When orthorhombic RbAuH2I4 (space group I222) (on the lattice of RbAgH2I4) is calculated with r2SCAN, the mean nearest-neighbour (NN) spacing is 2.273 Å and the ⟨d⟩ from the Au site to its 4 NNs is 2.834 Å.

When orthorhombic gallium(III) sulfide (Ga2S3) (space group Imm2) (+0.5% biaxial strain in the (001) plane) is calculated with PBEsol, the average volume per atom is 21.3 Å3/atom. In experiments on unstrained Ga2S3 (Cc), the volume is 21.34 Å³/atom (294 K, diffraction).

When pyrochlore Lu2Ti2O7 (space group Fd-3m) (+1% biaxial strain in the (001) plane) is calculated with r²SCAN+D3(BJ)-ATM, the wavenumber of the lowest-lying optical phonon at the Brillouin zone centre (negative if imaginary) is -28.66 1/cm, the direction-averaged optical dielectric constant is 5.479, the direction-averaged n(0) is 2.341 and the linear birefringence (e-ray index minus o-ray index) is -0.015.

We ran PBEsol on L12 Au3Li and found that its wavenumber of the lowest-lying optical phonon at the Brillouin zone centre (negative if imaginary) is 92.90 1/cm, its λ_ep is 0.241 and its mean free path of electrons at 300 K is 21.29 nm.

We ran BEEF-vdW on tetragonal cobalt platinum silicide CoPtSi4 (space group P4/mmm) (remark: without LO-TO splitting) and found that its highest optical phonon frequency at Γ is 388 1/cm.

We ran r²SCAN+D3(BJ) on monoclinic magnesium hafnate (MgHfO3) (space group C2/m) and found that its average volume per atom is 12.4 Å3/atom.

When AgCNS (space group Pnnm) (-1.5% biaxial strain in the (001) plane) is calculated with HSE06, the distance from carbon to the furthest atom in its first coordination sphere is 1.158 Å and the lattice strain Δd/d_0 of the (001) planes is 1.097 %.

When 1T-titanium diselenide (+2.4% uniaxial strain along [1-100]) is calculated with LDA, the computed band-gap energy is 0.00 eV. When unstrained TiSe2 (P-3m1) is measured, the band gap is 0.07 eV.

When trigonal niobium ruthenium carbide NbRuC (space group P3m1) is calculated with LDA, the E_f is -0.10 eV per atom.

We ran PBEsol on triclinic ZnIn3AsTe4 (space group P1) and found that its hole effective mass (harmonic mean over directions) is 0.155 m_e.

We ran HISS+SOC on cubic intermetallic Be2Zn (space group Fd-3m) and found that its computed band-gap energy is 0.00 eV.

When Y2AlSi2 (space group Immm) (+0.5% biaxial strain in the (001) plane) is calculated with LDA, the average volume per atom is 19.4 Å3/atom. As measured, unstrained Y2AlSi2 (Immm) has a volume of 20.17 Å³/atom (diffraction).